* ZnAl2O4 spinel (Fd-3m), -2% biaxial strain in the (110) plane: r²SCAN (remark: without LO-TO splitting) highest-frequency Γ mode without LO–TO splitting 806 cm-1 [experiment: unstrained ZnAl2O4 (Fd-3m): highest zone-centre phonon = 758 cm⁻¹ (single crystal, Raman)]
* Ga2Au4YLa5 (I4mm, #107): r2SCAN+SOC (remark: doubtful: the average over energy may be far from the value at the Fermi level itself, and can even change the other way) electronic DOS in a window of about ±0.4 eV centered on the Fermi energy 0.746 states/eV per atom
* CuFeSr2O6 (R-3, #148), on the lattice of Sr2FeAuO6: r²SCAN (remark: doubtful; without LO-TO splitting) highest-frequency Γ mode without LO–TO splitting 544 cm-1
* ZnHg2CdTeS3 (Amm2, #38): r²SCAN volume per atom 26.4 Å³ per atom
* PtNb (P4/mmm, #123): PET-OMAD-S (machine-learned potential) elastic stiffness coefficient c44 145.8 GPa, isotropic Poisson ratio (VRH) 0.270, polycrystalline longitudinal elastic wave velocity v_l 4.996 km/s, S-wave velocity of the polycrystalline material 2.804 km/s, Debye temperature derived from elastic moduli 370.1 K
* AlPtRh2 (P4/mmm, #123): PET-OMat-S (machine-learned potential) enthalpy of formation -0.55 eV atom⁻¹
* AlInN2 (P-4m2, #115), at 6 GPa: PET-MAD-S 1.6 (machine-learned potential) volume per atom 12.4 Å³ per atom
* Ba2ZrTiN4 (I-4), on the lattice of Ba2HfZrN4: HSE06 calculated minimum direct energy gap 3.073 eV
* monoclinic Cu2SiS3 (Cc, #9), -1.5% biaxial strain in the (001) plane: PBEsol lowest zone-center optical phonon frequency (negative if imaginary) 69.49 cm-1
* CdRbP (P4/nmm, #129), on the lattice of RbZnP: HSE06 calculated band gap 1.26 eV
* wolframite-type magnesium molybdate (P2/c, #13), at 4 GPa: r²SCAN volume per atom 10.6 Å³ per atom [experiment: MgMoO4 (C2/m) at ambient pressure: volume = 13.23 Å³/atom (293 K, diffraction)]
* PdIn2 (I4/mcm), -0.8% biaxial strain in the (100) plane: r²SCAN volume per atom 20.4 Å³ per atom